Computed values

formula, space group, case, functional, remark, result, lab value
ordered Sn0.125Ge0.25Si0.625, "P3m1, no. 156", -, DFT (r2SCAN), -, cell length a 3.966 Å; unit-cell parameter c 13.12 Å; mass density 3.759 g/cm^3; average nearest-neighbour interatomic distance 2.407 Å; shortest bond length from Si to its first coordination sphere 2.356 Å; distance from silicon to the furthest atom in its first coordination sphere 2.603 Å, -
Si4TaTiZr2, "Pmmm, no. 47", -, PET-OMAD-S (machine-learned potential), -, formation energy -0.53 eV per atom, -
ordered Ge0.75Si0.25, "P63mc, no. 186", -, DFT-PBE, -, formation energy 0.03 eV per atom, -
FeMg2NbO6, "P21/m, no. 11", -, PBE+U, -, formation energy -2.67 eV per atom, -
high quartz (silicon(IV) oxide), -, -, non-SCC DFTB (tight binding), without LO-TO splitting, highest Γ-point phonon frequency 1212 cm^-1, "SiO2 (rutile (stishovite), P42/mnm): highest zone-centre phonon = 967 cm⁻¹ (Raman scattering)"
Ge2N8PbSi3, "Pm, no. 6", -, DFT-PBEsol, -, formation energy -0.36 eV per atom, -
NbW2Mo, Imm2, +3.6% shear strain between [001] and [100], PET-OMAD-S (machine-learned potential), -, strain energy Es 5.547 meV/atom; shearing stress 3.113 GPa, -
Li2MgO6Si2, "R-3, no. 148", -, DFT-PBE, -, formation energy -2.37 eV per atom, -
ZnV2O6 (zinc metavanadate), "C2, no. 5", "+2.25% biaxial strain in the (001) plane, other dimensions held", DFT (r2SCAN), doubtful: it includes the strain energy of another functional's geometry, strain energy Es 6.088 meV/atom, -
alpha-germanium(II) sulfide, -, -, rev-vdW-DF2, -, mass density 4.158 g/cm^3; average nearest-neighbour interatomic distance 2.458 Å; cell length a 10.60 Å; b lattice parameter 3.685 Å; unit-cell parameter c 4.281 Å; mean distance d_avg of the 3 nearest atoms from the S site 2.464 Å, "density = 4.24 g/cm³ (orthorhombic, single crystal, calculated from X-ray cell), a = 10.44, b = 3.65, c = 4.3 Å (diffraction, on the paper's own axes)"
2H-SiC, P63mc, -1% biaxial strain in the (11-20) plane, GW (G0W0 from PBE), -, calculated direct band gap 4.850 eV, "unstrained SiC (3C, F-43m): smallest direct gap = 5.8 eV (X5v-X1c critical point transition, assigned with band calculation, reflectivity)"
A15 trivanadium silicide, -, on the lattice of V3Ge, PET-OMAD-S (machine-learned potential), -, lowest optical-branch frequency at the BZ center (negative for an imaginary mode) 176.6 cm^-1, -
ZrTaCSi, P4/mmm, -, MACE-MPA-0 (machine-learned potential), -, lowest optical-branch frequency at the BZ center (negative for an imaginary mode) -120.9 cm^-1, -
Mg5In, R32, -, DFT-PBE, -, average DOS within approximately ±0.2 eV of the Fermi level 0.422 states/eV per atom, -
CoCuSc2V2, "P4/mmm, no. 123", -, DFT-PBEsol, -, V/N 14.8 A^3/atom, -
ordered PtGe0.5Si0.5, "Pmc21, no. 26", -0.8% uniaxial strain along [100], DFT-PBEsol, -, average DOS within approximately ±0.2 eV of the Fermi level 0.233 states/eV per atom; strain energy Es 0.454 meV/atom; tension-positive uniaxial stress -1.048 GPa, -